DFT results

r²SCAN gives Br3 Hg1 Pb1 in No. 12 a conduction-band effective mass of 1.01 mₑ.
HSE gives O4 Pd3 Tl1 in No. 225 a calculated E_gap of 2.65 eV.
HSE gives Bi2 Ca1 O6 Ti1 in No. 146 (remark: without LO-TO splitting) a maximum zone-center phonon frequency (no LO-TO splitting) of 682 cm⁻¹.
r²SCAN predicts that C4 Lu2 Mo1 Nb1 in No. 166 has a volumetric mass density of 10.00 g cm⁻³, a ΔE vs. competing phases of 46 meV per atom, a cohesive energy of 6.91 eV atom⁻¹ and a total density of states (TDOS) at E_F of 0.35 per eV per atom.
r2SCAN+rVV10 predicts that RaPoO3 in Pm-3m has a volumetric mass density of 9.23 g cm⁻³, a ΔE vs. competing phases of -47 meV per atom, a cohesive energy of 4.52 eV atom⁻¹ and a total density of states (TDOS) at E_F of 0.00 per eV per atom.
r²SCAN predicts that Br1 O28 Re7 Sr4 in No. 3 (no spin) has a formation energy per atom of -2.19 eV atom⁻¹.
r²SCAN gives B1 H4 I3 Li4 in No. 186 a cell volume per atom of 20.5 Å³ per atom.
vdW-DF-cx predicts that I2 Sc1 Se2 Y1 in No. 11 has a volumetric mass density of 4.68 g cm⁻³ and a ΔE vs. competing phases of 19 meV per atom.
Experiment gives Ba(BrO3)2 (phase not stated) a formation enthalpy of -752.66 kJ/mol (298 K). optB86b-vdW gives Ba(BrO3)2 in Cm a formation energy per atom of -0.75 eV atom⁻¹.
Experimentally, MoTe2 (P63/mmc) has a volume of 24.96 Å³/atom (diffraction). HSE06+D3 predicts that MoTe2 in R3m has a cell volume per atom of 23.1 Å³ per atom.
r²SCAN predicts that Hf1 K4 O4 in No. 15 has a calculated E_gap of 3.72 eV.
r²SCAN predicts that Al1 Rb1 Si1 in No. 129 has a cell volume per atom of 27.1 Å³ per atom.
RPBE against the same mixture gives V3CAs in Cmcm (compare: mixture) a RPBE formation energy with respect to the mixture of competing phases of -12 meV per atom.
r2SCAN+rVV10 gives Li2 Pt1 Te1 in No. 194 a net magnetic moment μ of 0.00 μB/atom.
linear response in r2SCAN gives Au2 Ba4 Ni1 Pt1 in No. 25 a λ_ep (r2SCAN) of 0.36.
r2SCAN+rVV10 gives In8 Pb2 Sr3 Te3 in No. 123 a cell volume per atom of 31.3 Å³ per atom.